Simulation summary

Ba4PtP (P2/m), +1% biaxial strain in the (010) plane, other dimensions held by r2SCAN => density of electronic states g(E) within roughly 0.2 eV on either side of the Fermi level 0.630 states/eV per atom
B19 WIr by r2SCAN => volume 14.9 Å^3/atom; vs experimental value: volume 14.78 Å³/atom (diffraction)
HfV5 (P-3m1) by PBEsol => minimum optical phonon frequency ω_min at the Γ point (imaginary modes negative) 98.76 cm⁻¹
TiAu3 (I4/mmm) by PBEsol => ab-plane electron-phonon resistivity at 300 K 32.69 μΩ cm, phonon contribution to the c-axis resistivity at 300 K 45.31 μΩ cm, λ_e-ph 0.504, electron mean free path at 300 K 3.708 nm
BaPdAgSnGe (Imm2) by PBEsol => density 7.786 g/cm³, nearest-neighbor distance averaged over all atoms 2.788 Å, cell parameter a 4.658 Å, b 4.664 Å, unit-cell edge length c 10.66 Å, mean bond length between the Pd site and its 4 nearest neighbours 2.658 Å
CaZn2GaSi (I4mm) by r2SCAN+SOC => density of electronic states g(E) within roughly 0.2 eV on either side of the Fermi level 0.195 states/eV per atom
MgHf3O4 (Pm-3m) by HSE06 => volume 11.5 Å^3/atom
L12 TiPd3 (Pm-3m), -1.5% uniaxial strain along [111] by LAK => strain energy 2.949 meV/atom, applied uniaxial stress (σ > 0 for tension) -4.012 GPa
full-Heusler NbFe2Al (Fm-3m), +2% biaxial strain in the (110) plane by OFR2 => volume 12.9 Å^3/atom
In2GaAlSb4 (I-42m) by PET-MAD-S 1.6 (machine-learned potential) => formation enthalpy -0.23 eV atom⁻¹
TiCo7 (Fm-3m) by PBEsol+DMFT => highest long-lived on-site d-electron moment in the paramagnetic (PM) phase 0.624 μ_B, largest instantaneous d-shell moment m_inst 1.627 μ_B, quasiparticle mass enhancement factor m*/m_b 1.945
Ga5AgS8 (F-43m) by PET-MAD-S 1.6 (machine-learned potential) => formation enthalpy -0.67 eV atom⁻¹